crystal & symmetry & system & method & remark & result & expt. \\
\hline
gaseous Zr(N(CH3)2)3Cp & - & 10 Pa in 100 Pa of N2 & unimolecular rate theory on r2SCAN-D4//PBE0-D3(BJ) & the same calculation in ωB97M-V missed its lab check on main-group rates & log10 of the total one-step unimolecular decomposition rate in s⁻¹ (100 °C) -9.8; log10 of the total one-step unimolecular decomposition rate in s⁻¹ (200 °C) -3.7; log10 of the total one-step unimolecular decomposition rate in s⁻¹ (300 °C) 0.2; log10 of the total one-step unimolecular decomposition rate in s⁻¹ (400 °C) 2.9; temperature at which the total one-step unimolecular decomposition rate reaches 0.01 s⁻¹ 240 °C & - \\
an O vacancy in amorphous Ga-Zn oxide (Ga:Zn = 1:2) & - & 156-atom sample no. 6 & HISS + transition-state theory with r2SCAN prefactors & a learned potential made the glass; not checked against measurements & activation energy of the defect's diffusivity (charge +2, 100 to 400 °C) 1.10 eV; log10 of the diffusivity's Arrhenius prefactor in cm²/s (charge +2, 100 to 400 °C) -1.8 & - \\
H/Si(110) (1 H on each first-layer Si) & - & reaction PH3 → PH2* + H* (opening one of the surface's Si-Si bonds), 1.25 nm² cell & optB88-vdW//r2SCAN+rVV10 & r2SCAN+rVV10 missed its lab check on barriers & activation barrier (from the adsorbed state) 1.87 eV; transition-state energy (relative to the separated reactants) 1.66 eV & - \\
InGaZnO4 (amorphous, quench rate = 3 K/ps) & - & Ga atom (bonded to 4 O; 3.49 Å from the defect) at interstitial H (charge -1; as H on metal; nearest metals In at 1.9 Å, In at 2.0 Å, Ga at 2.7 Å, Ga at 2.8 Å and Zn at 3.0 Å) & HSE06 on r2SCAN geometries & such values missed their lab check; a learned potential made the glass; usually not the lowest form at this charge; the sign means little, as η is near 1 & quadrupole coupling C_Q of ⁷¹Ga -14.7 MHz & - \\
the gas-phase dissociation Cu(OH) → Cu + OH & - & - & B2GP-PLYP-D3(BJ)//ωB97X-D3(BJ) & not checked against measurements & bond dissociation energy at 0 K 3.12 eV & - \\
wurtzite AlN & P63mc & interstitial N, charge 0, spin 1/2, about Cs symmetry, nucleus: N with 4 Al at 1.86 to 1.91 Å, 2.8 Å from the atom with the most spin, mean of 2 alike & HSE06 hybrid DFT & - & isotropic ¹⁴N hyperfine coupling a 2.92 MHz; axial ¹⁴N hyperfine coupling b (A∥ = a + 2b) 0.95 MHz; quadrupole coupling eQVzz/h of ¹⁴N -0.51 MHz; field-gradient asymmetry η 0.16; net spin on the atom (in its Voronoi cell) 0.015 electrons; net s spin on the atom (in its PAW sphere) 0.001 electrons & - \\
a-In-Ga-O (cation ratio In:Ga = 3:1) & - & O atom (bonded to 2 In and 1 Ga; 3.47 Å from the defect) at an O vacancy holding one H (charge +1; as H on metal; the missing O was bonded to 1 In and 2 Ga; nearest metals Ga at 1.8 Å, Ga at 2.2 Å, In at 2.3 Å, In at 3.2 Å and Ga at 3.2 Å) & HSE06 on r2SCAN geometries & such values missed their lab check; a learned potential made the glass & quadrupole coupling C_Q of ¹⁷O 5.22 MHz & - \\
PtSc2 & Pnma & axes b < a < c & r2SCAN meta-GGA & - & lattice constant a 6.603 Å; lattice constant b 4.501 Å; lattice constant c 8.218 Å & a = 6.592, b = 4.491, c = 8.206 Å (diffraction, on the paper's own axes) \\
a-Ga-Zn-O (cation ratio Ga:Zn = 2:1) & - & Ga atom (neighbours O at 1.82, 1.87, 1.88 and 2.26 Å; H at 1.79 Å; nearest metal Zn at 2.90 Å; 1.76 Å from the defect) at an O vacancy holding one H (charge +1; as H on metal; the missing O was bonded to 3 Ga; nearest metals Ga at 1.8 Å, Ga at 2.0 Å, Ga at 2.3 Å, Zn at 3.2 Å and Ga at 3.3 Å) & LAK ΔSCF on r2SCAN geometries & not checked against measurements; a learned potential made the glass; without the cell's charged background, about 0.2 eV higher per unit of positive charge & core-level Ga 2p binding-energy shift (relative to its element's mean in the defect-free film) 0.13 eV & - \\
In-Ga-Zn oxide (amorphous, 1:1:4 metal atomic ratio) & - & O atom (neighbours Ga at 1.82 Å (which has 4 O), Zn at 1.97 Å (4 O), In at 2.08 Å (6 O)), defect-free, quenched sample 4, 1 eV broadening, energy scale calibrated to ZnO's measured peak & LAK with a full core hole on r2SCAN geometries & such values missed their lab check; a learned potential made the glass & onset of the O K-edge absorption (where the cross-section reaches 0.25 Mb) 531.87 eV; centroid of the O K-edge absorption (over 528 to 548 eV) 538.53 eV; peak energy of the O K-edge absorption (1st of 4 peaks) 534.4 eV; peak energy of the O K-edge absorption (2nd of 4 peaks) 537.1 eV; peak energy of the O K-edge absorption (3rd of 4 peaks) 541.1 eV; peak energy of the O K-edge absorption (4th of 4 peaks) 545.5 eV & - \\
dissociation of Al(Me-amd)I* into Al(Me-amd)* and I* on Al/Rh-terminated RhAl(110) & - & Me-amd: N,N'-dimethylacetamidinate & RPBE//rev-vdW-DF2 & a pose with a barely broken bond is lower & activation barrier from the adsorbed reactant 0.02 eV & - \\
gaseous ZnEt2(NH3) & - & name: amminediethylzinc & ωB97M-V//ωB97X-D3(BJ) & - & change in the cation's energy on relaxing from the neutral's geometry -0.80 eV & - \\
MoF6 adsorbed on amorphous Al2O3 with 7.2 F per nm² & - & coverage 0.90 per nm², reacted: MoOF6 (with O from the surface, on Al) & ωB97M-V//r2SCAN+rVV10 & not checked against measurements; one small patch, and a learned potential made the glass; the surface is metastable, as it has a lower form; other products may be lower & reactive adsorption energy from the gas (negative if exothermic) -2.77 eV & - \\
3-layer stack of MoSi2N4 in AbBcBbA BcCaCcB CaAbAaC stacking & - & sites lettered from the bottom, anions in capitals & r2SCAN+rVV10 & not checked against measurements & interlayer binding energy (per interface) 26.75 meV/Å²; electrostatic potential step (vacuum above minus below) 260.9 mV; out-of-plane 2D polarization (positive upward) 2.310 pC/m & - \\
hydroxylated monoclinic HfO2(-111), with 2.3 terminal OH and 2.3 bridging OH per nm² & - & Si atom (bonded to 2 H and 2 N, and to O of the surface) of intact adsorbed SiH2(NHtBu)2, coverage 0.76 per nm² & r2SCAN+rVV10 & - & shortest bond length Si-H 1.47 Å; longest bond length Si-H 1.50 Å; shortest bond length Si-N 1.89 Å; longest bond length Si-N 1.98 Å; bond length Si-O (to the surface) 1.73 Å; height above the adsorbate-free surface's top heavy atom 0.7 Å & - \\
V_N near the SiO2/GaN(1-100) interface & - & 1.8 Å into the GaN from interface 2, at a site bonded to 4 Ga & TASK & one site in one model; the defect moves or rebonds away from this site; the same calculation in HSE06 missed its lab check & effective correlation energy U (charge 0) -1.18 eV & - \\
gas-phase electron-impact dissociative ionization e + GeH3(NiPr2) → GeH3⁺ + NiPr2 + 2e & - & - & ωB97M-V//ωB97X-D3(BJ) & not checked against measurements & thermochemical threshold energy at 0 K 10.81 eV & - \\
step in which adsorbed CH3C(C)CH3 and adsorbed O react to give adsorbed CH3C(C)CH2 and adsorbed OH on W(110) & - & - & harmonic transition-state theory on optB88-vdW//rev-vdW-DF2 & the same calculation in rev-vdW-DF2 missed its lab check on barriers & log10 of the forward rate constant in s⁻¹ (200 °C, per site at unit coverages) 0.2; log10 of the forward rate constant in s⁻¹ (300 °C, per site at unit coverages) 2.5; log10 of the forward rate constant in s⁻¹ (400 °C, per site at unit coverages) 4.1; log10 of the backward rate constant in s⁻¹ (300 °C, per site at unit coverages) 9.1 & - \\
amorphous WO3 slab with a surface OH density of 4.1 per nm², modeling the native oxide on tungsten & - & reaction pyridine → C5H5N(H)* (in which the surface's O-H bond parts, with what it took from the surface in brackets), 1.46 nm² cell & r2SCAN+rVV10 & one patch of a glass that a learned potential made & length of the new N-H bond in the product 1.04 Å & - \\
amorphous Si2N2O with 1.7 NH2, 3.4 OH and 3.4 NH per nm² & - & reaction N-H* + RuO4 → N-RuO3(OH)*, 1.18 nm² cell, gas at 10 Pa & transition-state theory on HSE06-D3(BJ)//r2SCAN+rVV10 & r2SCAN+rVV10 missed its lab check on sticking probabilities; an electron probably moves on adsorption; its edge-sharing tetrahedra may be unusually reactive; one patch of a glass that a learned potential made; the slab has a lower form; with estimated vibrations & log10 of the rate constant of the reaction from the adsorbed state in s⁻¹ (250 °C) -2.0 & - \\
monoclinic HfO2(001) between Ti3AlC(001) electrodes & - & added O atom (bonded to 1 Al at 1.83 Å and 4 Ti at 2.03 to 2.06 Å; 4.1 Å into the electrode from the electrode's outer plane) at interstitial O (4.1 Å into the electrode from the electrode's outer plane) in a stack & r2SCAN meta-GGA & one small model of the interface; the stack's own moments are left out & Bader charge of O (ground state) -1.63 e & - \\
antipolar Pbca ZrO2 co-doped with 6.25% Y and 6.25% Gd on the cation sublattice and charge-compensated by 3.12% vacancies on the O sublattice & - & stress-free, one quasi-random Zr28Y2Gd2O62 cell & r2SCAN meta-GGA & not checked against measurements & shortest edge of the pseudocubic cell 5.112 Å; middle edge of the pseudocubic cell 5.160 Å; longest edge of the pseudocubic cell 5.259 Å & - \\
gaseous Sc(SH) & - & name: (sulfanyl)scandium & ωB97M-V//ωB97X-D3(BJ) & a ground state's spin is unsure; spin-contaminated & electronic energy of the triplet relative to the singlet 0.15 eV & - \\
Ga–O bond cleavage by F⁻ in the gallium silicate cluster model Ga(OH)2(H2O)-OSi(OH)3 in aqueous solution & - & 3 further explicit waters, etchant at 1 mol/L, a path on which the metal first binds the new group & LC-ωPBE-D3(BJ)/SMD//B3LYP-D4 & this method missed its lab check; the change with temperature is unreliable; the metal has fewer neighbors than in many solids, so may react far more easily than its film; the metal may hold too few waters; ωB97M-V's barriers on metals are below measured ones; forms with a further bridge, which can be much lower, were left out & log10 of the Eyring rate per bond in s⁻¹ (80 °C, 1 mol/L of etchant) 4.4 & - \\
Ca–Lu pair (neutral atoms, isolated) & - & lowest electronic state found, relative to the separate atoms & scalar-relativistic PBE0 & not checked against measurements & interaction energy (2.2 Å apart) 2.027 eV; interaction energy (2.4 Å apart) 0.965 eV; interaction energy (2.6 Å apart) 0.289 eV; interaction energy (2.8 Å apart) -0.079 eV & - \\
β-Si3N4(0001) covered with NH2 (6.0 nm⁻²) and NH (6.0 nm⁻²) & - & band of the umbrella of CH3 bonded to Si (3 modes per cell) at the reacting site after the step N-H* + SiMe3Cl → N-SiMe3* + HCl, 1.5 nm² cell & DFT (PBEsol) & such values missed their lab check in r2SCAN+rVV10; the product may have lower forms & harmonic wavenumber (intensity-weighted mean) 1198 cm-1 & - \\
vacancy on the O sublattice at the 180° ferroelectric domain wall on (010) in polar orthorhombic (Pca2₁) Hf0.5Zr0.5O2 & - & with the tetragonal pattern kept and the polar layers in register, cations ordered in planes that alternate along c, charge +1, defect at (0.25, 0.75, 0.25) of the non-polar parent's cell, 3-fold O site, one defect per 53 Å² of wall & HSE06 on r2SCAN+rVV10 geometries & not checked against measurements; the wall slides freely from some places; the wall is held partway through a step, so it depends on the defects' spacing; uncorrected for its images' field, which can attract the wall & binding energy to the wall (positive if they attract) 0.110 eV & - \\
BrMo3S3 & R-3 & r2SCAN structure & HSE06 hybrid DFT & - & ballistic conductance per area (across the (0001) plane) 0.138 ×10¹⁵ S/m²; ballistic conductance per area (across the (10-10) plane) 0.193 ×10¹⁵ S/m²; ballistic conductance per area (across the (11-20) plane) 0.192 ×10¹⁵ S/m²; ballistic conductance per area (across the (10-11) plane) 0.171 ×10¹⁵ S/m² & - \\
Si2Ti & Fddd & C54 structure, axes b < a < c, in biaxial tension in (100), equal strains in the plane, free along its normal & r2SCAN meta-GGA & past the first instability in r2SCAN & in-plane normal stress (along [010], at the highest stress, positive in tension) 26.1 GPa; in-plane normal stress (perpendicular to [010] in the plane, at the highest stress, positive in tension) 27.8 GPa; shortest Ti-Si distance (among the unstrained crystal's neighbours, at the highest stress) 2.74 Å; longest Ti-Si distance (among the unstrained crystal's neighbours, at the highest stress) 2.97 Å; shortest Si-Si distance (among the unstrained crystal's neighbours, at the highest stress) 2.56 Å; longest Si-Si distance (among the unstrained crystal's neighbours, at the highest stress) 3.05 Å & - \\
Pt & Fm-3m & Se_Pt at the (111) CTB & PBEsol on r2SCAN geometries & not checked against measurements; a lower structure may be missing & segregation energy (on the site nearest the fault plane, negative if bound) -0.095 eV & - \\
Cu & Fm-3m & substitutional Nb on the Cu site at the (111) extrinsic stacking fault & RPBE on r2SCAN geometries & not checked against measurements & segregation energy (on the site nearest the fault plane, negative if bound) -0.021 eV & - \\
Ru(0001)-(2×2) with 0.25 ML of O in hcp sites & - & O atom (bonded to S, and to Ru of the surface) of intact adsorbed MeSO3H, coverage 0.99 per nm² & r2SCAN+rVV10 & at best metastable, as a reacted form is lower & bond length O-S 1.47 Å; bond length O-Ru (to the surface) 2.17 Å; height above the adsorbate-free surface's top heavy atom 1.0 Å & - \\